First-principles data

* Sr2LaNbO6 in #87: PBEsol mean electron mass 0.86 m_e
* BN in F-43m, +1.2% uniaxial strain along [001]: PET-OMAD-S (machine-learned potential) lowest optical phonon at the zone centre (negative if imaginary) 1016 cm⁻¹
* ordered Ge0.5Si0.5C in #115, under 2 GPa: evGW0@PBEsol theoretical band gap 2.31 eV
* InGa2N2As in P3m1, +2.4% biaxial strain in the (10-10) plane: PBEsol (remark: without LO-TO splitting) top optical phonon 597 cm-1
* Ca2LaSe3 in #71: rVV10 density of states within about 0.2 eV of the Fermi level 0.376 states/eV per atom
* AlB3Sb4 in #8: r2SCAN density 5.459 g/cm³, mean distance to the nearest neighbour 2.324 Å, lattice constant a 12.90 Å, lattice constant b 3.855 Å, lattice constant c 6.780 Å, β of the conventional cell 99.65 °
* polar orthorhombic ZrO2, shear strain of +3.6% between the [001] and [010] directions: HSE06 theoretical smallest direct gap 5.621 eV; vs experiment: unstrained ZrO2 (monoclinic, P21/c): smallest direct gap 5.3 eV (electron energy loss spectroscopy)
* ordered Ga0.75Al0.25P0.25As0.75 in #160: LAK theoretical band gap 1.84 eV
* δ′-NbN in #194, under 2.5 GPa: mBEEF theoretical band gap 0.00 eV; vs experiment: NbN (phase not stated) at ambient pressure: band gap 0 eV (a metal, no gap)
* Zn4S3Se in I4/mmm: mBEEF density of states within about 0.2 eV of the Fermi level 0.127 states/eV per atom
* CaPtBN in #129: rMS-RPBEl density of states within about 0.2 eV of the Fermi level 0.136 states/eV per atom
* CaMnBr4Cl2 in #5: DD-r2SCANH net moment 0.38 μB/atom
* ordered HgS0.25Se0.25Te0.5 in #160: Stillinger-Weber (force field) lowest optical phonon at the zone centre (negative if imaginary) 28.39 cm⁻¹
* AlNbO4 in Pnc2, +1.6% uniaxial strain along [100]: PBEsol volume 10.1 Å³/atom
* CsKSb2O4 in C2: WC (remark: doubtful: it includes the strain energy of another functional's geometry) energy of formation -1.53 eV/atom
* ZnAlSbTe in #160: r2SCAN lowest optical phonon at the zone centre (negative if imaginary) 48.39 cm⁻¹, mean electronic relative permittivity 9.059, long-wavelength refractive index (mean over directions) 3.010
* LaLu3O6 in #31, under biaxial strain of -1% in the (100) plane: r2SCAN longest distance from O to its first shell of neighbours 2.931 Å, strain normal to the (100) plane 0.635 %
* ordered Mg0.6Zn0.2Cd0.2 in #44: HSEsol volume 20.7 Å³/atom
* BaMg2AgZn in #107: PBEsol resistivity times mean free path, ρλ (in the basal plane) 12.47 10⁻¹⁶ Ω m², resistivity times mean free path, ρλ (along c) 15.07 10⁻¹⁶ Ω m², Poisson's ratio (Hill average) 0.379
* VGeP in #129: r2SCAN density 6.035 g/cm³, mean distance to the nearest neighbour 2.436 Å, lattice constant a 3.395 Å, lattice constant c 7.379 Å, mean distance from the V site to its 9 nearest neighbours 2.582 Å
* HfSn3S3Se5 in P3m1, +0.5% uniaxial strain along [11-20]: SCAN theoretical band gap 0.73 eV
* S in #20: HSE06+D3 longest distance from S to its first shell of neighbours 2.004 Å
* Sr6Ir3Zn2Cd in #8: LDA volume 30.3 Å³/atom
* Sc2IrCo in #225: LDA density of states within about 0.2 eV of the Fermi level 0.411 states/eV per atom, mean Fermi velocity 3.960 10⁵ m/s, largest spin moment on one atom 0.000 μB